Comparing methods with experiment: volume

C8H10N4 (P21/c). Measurements give 9.41 Å³/atom (293 K, diffraction) and 8.75 Å³/atom (293 K, diffraction). Calculations give 8.09 Å³/atom with r²SCAN+rVV10.

NaGeSbO5 (C2/c). In the lab it is 12.40 Å³/atom (diffraction) and 12.21 Å³/atom (diffraction). Calculations give 12.41 Å³/atom with HSE06, 12.19 Å³/atom with r²SCAN+rVV10, 12.27 Å³/atom with the RPA on the volume (on PBEsol's orbitals), 12.35 Å³/atom with r²SCAN and 12.91 Å³/atom with GGA-PBE.

H2O (I41/amd). Experiment gives 6.20 Å³/atom (diffraction). Calculations give 6.09 Å³/atom with r²SCAN+rVV10, 6.129 Å³/atom with rev-vdW-DF2, 5.91 Å³/atom with r²SCAN+D3(BJ) and 6.15 Å³/atom with SevenNet-l3i5+D3(BJ) (machine-learned potential).

LiMn3(HSeO3)6(SeO3)2 (R-3). Experiment gives 12.62 Å³/atom (293 K, diffraction). Calculations give 12.75 Å³/atom with r²SCAN+U.

Th6Cd7 (Pbam). In the lab it is 27.00 Å³/atom (diffraction). Calculations give 26.57 Å³/atom with r²SCAN.

Gd3RuO7 (Cmcm). In the lab it is 13.11 Å³/atom (diffraction). Calculations give 13.09 Å³/atom with r²SCAN, 12.9 Å³/atom with r²SCAN+rVV10, 13.45 Å³/atom with PBE+U, 13.38 Å³/atom with PET-OMat-S (machine-learned potential) and 12.84 Å³/atom with GGA-PBEsol.

Ca3Ag2Al7 (R-3m). In the lab it is 20.31 Å³/atom (diffraction). Calculations give 20.17 Å³/atom with r²SCAN, 19.93 Å³/atom with GGA-PBEsol, 19.85 Å³/atom with PET-OMAD-S (machine-learned potential) and 20.52 Å³/atom with GGA-PBE.

Cd(N2H5)2(SO4)2 (P-1). Experiment gives 9.10 Å³/atom (120 K, diffraction). Calculations give 8.91 Å³/atom with r²SCAN+rVV10.

La3Si2O7Cl3 (P21). Measurements give 16.28 Å³/atom (293 K, diffraction). Calculations give 16.38 Å³/atom with r²SCAN.

C18H4F4N4S4 (P-1). Measurements give 12.15 Å³/atom (93 K, diffraction). Calculations give 11.99 Å³/atom with r²SCAN+D3(BJ), 12.06 Å³/atom with r²SCAN+D4, 12.56 Å³/atom with HSE06+D3, 11.8 Å³/atom with r²SCAN+rVV10 and 11.97 Å³/atom with rVV10.

Fe2AlB2 (Cmmm). Measurements give 9.28 Å³/atom (diffraction). Calculations give 9.06 Å³/atom with r²SCAN, 8.897 Å³/atom with GGA-PBEsol, 8.648 Å³/atom with MACE-MPA-0 (machine-learned potential), 9.167 Å³/atom with rMS-RPBEl, 9.163 Å³/atom with GGA-PBE, 9.245 Å³/atom with SevenNet-l3i5 (machine-learned potential), 9.05 Å³/atom with HSE06 and 9.124 Å³/atom with MS-PBEl.

C3H10CaCl2N2O4 (P-1). In the lab it is 11.55 Å³/atom (293 K, diffraction). Calculations give 10.85 Å³/atom with r²SCAN+rVV10.